Calculated properties

Calculations on AsHf2Mg2Sb (Cmcm, No. 63) (-0.5% biaxial strain in the (001) plane) with r²SCAN yield a density of states within about 0.4 eV of the Fermi energy of 0.405 states/eV per atom, a strain energy per atom of 0.686 meV atom⁻¹ and a mean in-plane stress σ∥ (positive = tensile) of -1.045 GPa.
Calculations on C4N5S3 (P-1, No. 2) (at 4 GPa) with optB88-vdW yield a density of states within about 0.4 eV of the Fermi energy of 0.152 states/eV per atom.
Calculations on InLiNiZr (P-43m, No. 215) with r²SCAN yield a density of states within about 0.4 eV of the Fermi energy of 0.396 states/eV per atom and an energy relative to the ordered F-43m structure of 188.9 meV atom⁻¹.
With r²SCAN, we obtain for FeO (I4/mmm, No. 139) (remark: not the ground state) a density of states within about 0.4 eV of the Fermi energy of 1.138 states/eV per atom, a polycrystalline shear modulus in the Voigt-Reuss-Hill approximation of 69.12 GPa, a polycrystalline Young's modulus (Hill) of 184.7 GPa, a largest atomic spin magnetic moment of 3.649 Bohr magnetons, a Hill-averaged Poisson ratio of 0.336 and an aggregate compressional wave velocity VP of 6.829 km s⁻¹. In the lab, FeO (Fm-3m) shows an ordered moment of 4.03 μB (for Fe, for the composition Fe₀.₉₉O, at 8 K, by neutron diffraction, on a powder). In the lab, FeO (rock salt, Fm-3m) shows a longitudinal speed of sound of 6.35 km/s (polycrystal). In the lab, FeO (wüstite, Fm-3m) shows a shear modulus of 47 GPa (298 K, polycrystalline average).
Calculations on Mg4Ta2Pd3Ir3 (P4/mmm) with GGA-PBEsol yield a density of states within about 0.4 eV of the Fermi energy of 0.525 states/eV per atom, a polycrystalline shear modulus in the Voigt-Reuss-Hill approximation of 66.75 GPa, a polycrystalline Young's modulus (Hill) of 173.7 GPa, a c11 of 237.2 GPa, a c12 of 82.63 GPa and a c13 of 126.3 GPa.
Calculations on Fe5Ni6Pd (Cmmm, No. 65) (-4.5% uniaxial strain along [100]) with GGA-PBEsol yield a density of states within about 0.4 eV of the Fermi energy of 0.907 states/eV per atom, a DOS spin polarization near EF of -39.94 %, a largest atomic spin magnetic moment of 2.690 Bohr magnetons, a strain energy per atom of 9.451 meV atom⁻¹ and a uniaxial stress (+ tensile, − compressive) of -5.180 GPa.
Calculations on AuBi2Cu4Ni5 (Cm, No. 8) with HISS yield a density of states within about 0.4 eV of the Fermi energy of 0.328 states/eV per atom.
Calculations on C2HfN2Ti2Zr (C2/m, No. 12) with HSE yield a density of states within about 0.4 eV of the Fermi energy of 0.259 states/eV per atom.
With r2SCAN+rVV10, we obtain for AuPd2Tl (P42/mmc, No. 131) a density of states within about 0.4 eV of the Fermi energy of 0.349 states/eV per atom.
Calculations on GeRh2SiSr (Fmm2, No. 42) (I4mm order) with HSE yield a density of states within about 0.4 eV of the Fermi energy of 0.235 states/eV per atom.
With LDA, we obtain for ordered NbAl0.5Ga0.5 (C2/c, No. 15) a density of states within about 0.4 eV of the Fermi energy of 0.371 states/eV per atom.
Calculations on C4N5Se3 (P-1) (+1% biaxial strain in the (001) plane) with LDA (remark: doubtful: the average over energy may be far from the value at the Fermi level itself, and can even change the other way) yield a density of states within about 0.4 eV of the Fermi energy of 0.195 states/eV per atom.
With rev-vdW-DF2, we obtain for Ti2Pt2Se7Te (P3m1) (on the lattice of Zr2Pt2Se7Te) a density of states within about 0.4 eV of the Fermi energy of 0.521 states/eV per atom.
With BLYP, we obtain for Ge3Ir7Si (P-6m2, No. 187) a density of states within about 0.4 eV of the Fermi energy of 0.552 states/eV per atom.
Calculations on O8Pd4Sr (R-3m, No. 166) (+3% biaxial strain in the (0001) plane, other dimensions held) with BEEF-vdW (remark: doubtful: the average over energy may be far from the value at the Fermi level itself, and can even change the other way) yield a density of states within about 0.4 eV of the Fermi energy of 0.753 states/eV per atom.
Calculations on Mo2Se8TiW (P3m1, No. 156) (+3.6% uniaxial strain along [11-20]) with HSE06+D3(BJ) yield a density of states within about 0.4 eV of the Fermi energy of 0.084 states/eV per atom, a strain energy per atom of 13.05 meV atom⁻¹ and a uniaxial stress (+ tensile, − compressive) of 5.833 GPa.
Calculations on LaMn2NSi2 (Cmmm, No. 65) (-0.5% uniaxial strain along [100]) with TM yield a density of states within about 0.4 eV of the Fermi energy of 0.587 states/eV per atom and a largest atomic spin magnetic moment of 2.137 Bohr magnetons.
With v2-sregTM, we obtain for Co5Ge6NiZr (Cmm2, No. 35) (+1% biaxial strain in the (010) plane) a density of states within about 0.4 eV of the Fermi energy of 0.664 states/eV per atom, a DOS spin polarization near EF of 8.17 % and a largest atomic spin magnetic moment of 0.313 Bohr magnetons.
Calculations on Sc4ZrO (C2/c) with MS1 yield a density of states within about 0.4 eV of the Fermi energy of 1.035 states/eV per atom.
With HSE06+D3(BJ), we obtain for C24H12Cl4N4O2S8 (P-1, No. 2) (at 1.5 GPa) a density of states within about 0.4 eV of the Fermi energy of 0.057 states/eV per atom.
Calculations on Co8Ga2InTi2Zn3 (I4/mmm, No. 139) (on the lattice of Ti2Rh8Zn3InGa2) with WC yield a density of states within about 0.4 eV of the Fermi energy of 0.754 states/eV per atom.
With rSCAN, we obtain for BiO2 (I41/amd, No. 141) a density of states within about 0.4 eV of the Fermi energy of 0.284 states/eV per atom.
With HSE, we obtain for MnNiSi2Sr (C2, No. 5) a density of states within about 0.4 eV of the Fermi energy of 0.383 states/eV per atom, a DOS spin polarization near EF of 9.35 % and a largest atomic spin magnetic moment of 3.564 Bohr magnetons.
With HSE, we obtain for NbW (Cmmm, No. 65) a density of states within about 0.4 eV of the Fermi energy of 0.637 states/eV per atom.
With r²SCAN, we obtain for BiCa4N2SbZn2 (I4/mmm, No. 139) a density of states within about 0.4 eV of the Fermi energy of 0.109 states/eV per atom.
Calculations on Br22C10 (P-1, No. 2) with r2SCAN+D3(BJ) yield a density of states within about 0.4 eV of the Fermi energy of 0.160 states/eV per atom.
Calculations on Fe6IrPtTi8 (I4/mmm, No. 139) with GGA-PBEsol yield a density of states within about 0.4 eV of the Fermi energy of 0.765 states/eV per atom, a polycrystalline shear modulus in the Voigt-Reuss-Hill approximation of 79.86 GPa, a polycrystalline Young's modulus (Hill) of 213.1 GPa, a c11 of 308.0 GPa, a c12 of 169.8 GPa and a c13 of 164.8 GPa.
With GGA-PBEsol, we obtain for Al9Mo4NiRu2 (P4mm, No. 99) a density of states within about 0.4 eV of the Fermi energy of 0.533 states/eV per atom.
With TM, we obtain for AsLu2Te (P63/mmc, No. 194) a density of states within about 0.4 eV of the Fermi energy of 0.383 states/eV per atom.
Calculations on Ca8Pd6CuAg (Fmm2) (-3% biaxial strain in the (100) plane) with GGA-PBEsol yield a density of states within about 0.4 eV of the Fermi energy of 0.395 states/eV per atom, a strain energy per atom of 11.44 meV atom⁻¹ and a mean in-plane stress σ∥ (positive = tensile) of -2.576 GPa.
With GGA-PBEsol, we obtain for Cr2FePt9 (P4/mmm) a density of states within about 0.4 eV of the Fermi energy of 1.109 states/eV per atom, a DOS spin polarization near EF of 26.85 %, a polycrystalline shear modulus in the Voigt-Reuss-Hill approximation of 108.6 GPa, a polycrystalline Young's modulus (Hill) of 286.2 GPa, a c11 of 371.6 GPa and a c12 of 205.2 GPa.
With MS1, we obtain for AlIrTaTc (F-43m, No. 216) a density of states within about 0.4 eV of the Fermi energy of 0.059 states/eV per atom.